Simulation summary

Task: estimate the DFT-r2SCAN result for D019 WIr3 [P63/mmc].
Answer: density of states within about 0.4 eV of the Fermi level 0.543 states/eV per atom

Q: What does rSCAN give for Cu substituting for Cd (site 2 of 2) in CdZnO2 [Cm] (25% Cu)?
A: The net spin moment of the cell is 1 μB and the largest spin moment on one atom is 0.640 μB.

Task: estimate the DFT-r2SCAN result for UW3N8 [Pm-3m, no. 221].
Answer: volume 10.3 Å³ per atom

Task: estimate the DFT-PBEsol result for KInTe2(100) [I4/mcm, no. 140] (film 8.6 angstroms in thickness).
Answer: ionization potential 5.45 eV

Task: estimate the DFT-r2SCAN result for silver on the cadmium site (Ag_{Cd}) (site 4 of 4) in ordered Cd0.8Zn0.2S0.8Se0.2 [Imm2, no. 44] (sublattice concentration 1/12).
Answer: lattice constant a 4.077 Å, lattice constant b 4.069 Å, lattice constant c 29.65 Å, mean distance from the doped site to its 4 nearest neighbours 2.520 Å and change in volume per atom -0.657 %

Task: estimate the DFT (LDA) result for CaO2(010) [C2/c, no. 15] (film 5.3 angstroms in thickness).
Answer: electron affinity 1.71 eV

Q: What does DFT-r2SCAN give for Rh2CuAl3 [P4/mmm, no. 123]?
A: The volume is 13.1 Å³ per atom.

Task: estimate the TASK result for Na4AgCl5(11-20) [R-3m, no. 166] (film 7.9 angstroms in thickness).
Answer: theoretical band gap 4.71 eV

Task: estimate the DFT-HSE06 result for AgNO3(001) [P2_12_12, no. 18] (film 5.1 angstroms in thickness).
Answer: mean distance to the nearest neighbour 1.476 Å, distance between the film's outermost nuclei 4.042 Å and shortest distance between two atoms 1.233 Å

Q: What does HISS give for AgAuPdSn(110) [F-43m, no. 216] (film 18.4 angstroms in thickness)?
A: The work function is 4.57 eV.

Q: What does DFT-PBEsol give for aluminum on the indium site (Al_{In}) (site 4 of 5) in In5Ga2Te5Se2 [Cm, no. 8] (sublattice concentration 1/15)?
A: The density of states within about 0.4 eV of the Fermi level is 0.399 states/eV per atom.

Task: estimate the MACE-MPA-0 (machine-learned potential) result for Ru6TaMo5Ni4 [Fmm2, no. 42].
Answer: shear modulus (Hill average) 94.05 GPa, Young's modulus (Hill average) 252.4 GPa, highest zone-centre vibration of the computed cell 215.2 cm⁻¹, energy of mixing from Ru3Mo3Ni2 and Ru3Ta3Ni2 in the P4mm structure -5.772 meV/atom, Poisson's ratio (Hill average) 0.342 and longitudinal speed of sound in a polycrystal 5.916 km/s

Task: estimate the SOGGA result for W2MoCo3(110) [Pmm2, no. 25] (film 4.3 angstroms in thickness) (remark: doubtful: it includes the strain energy of another functional's geometry).
Answer: surface energy 2.86 J/m²

Task: estimate the v2-sregTM result for the (110) surface of MgAuSb [F-43m] (9.1 Å film).
Answer: work function 4.04 eV

Task: estimate the HSE12 result for the (11-20) surface of VTa2NbC4 [R-3m] (6.2 Å film) (remark: doubtful: it includes the strain energy of another functional's geometry).
Answer: surface energy 3.49 J/m²

Q: What does BEEF-vdW give for YNiSi [I4_1md, no. 109]?
A: The density of states within about 0.4 eV of the Fermi level is 0.716 states/eV per atom.

Task: estimate the DFT-HSE06 result for ordered Cd0.5Zn0.5Te [P-4m2, no. 115].
Answer: theoretical widest gap near the Fermi level 1.741 eV and theoretical gap between filled and empty levels 1.741 eV

Q: What does DFT-HSE06 give for Se substituting for N (site 2 of 2) in orthorhombic MgSiN2 [Pna21] (6.25% Se)?
A: The lattice constant a is 5.426 Å, the lattice constant b is 6.511 Å, the lattice constant c is 5.059 Å, the mean distance from the doped site to its 2 nearest neighbours is 2.337 Å and the change in volume per atom is 5.673 %.

Q: What does DFT-r2SCAN give for Zn4Al(0001) [R-3m, no. 166] (film 10.9 angstroms in thickness)?
A: The mean distance to the nearest neighbour is 2.757 Å, the distance between the film's outermost nuclei is 8.968 Å and the shortest distance between two atoms is 2.757 Å.

Task: estimate the DFT-r2SCAN result for a neutral vacancy on the strontium sublattice (V_{Sr}) in LiSr2AgO4 [P4/mmm, no. 123] (32-atom supercell).
Answer: net spin moment of the cell 2 μB and largest spin moment on one atom 0.147 μB

Task: estimate the DFT-r2SCAN result for LaBiFe2O6 [R32, no. 155].
Answer: density 7.613 g/cm³, mean distance to the nearest neighbour 2.080 Å, lattice constant a 5.603 Å, lattice constant c 13.37 Å, mean distance from La to its 9 nearest neighbours 2.656 Å and mean distance from Bi to its 9 nearest neighbours 2.633 Å

Q: What does DFT-HSE06 give for CuInS2 [Pna2_1, no. 33]?
A: The formation energy is -0.64 eV per atom.
In experiments on CuInS2 (I-42d), the formation enthalpy is -222 kJ/mol (give or take 0.034, from 902 to 1,110 K, by Knudsen-cell mass spectrometry).

Task: estimate the DFT-r2SCAN result for K2PdS2 [Pbam, no. 55].
Answer: mean electron effective mass 0.82 electron masses

Q: What does rev-vdW-DF2 give for NiBi2 [Pa-3, no. 205]?
A: The density of states within about 0.4 eV of the Fermi level is 0.569 states/eV per atom.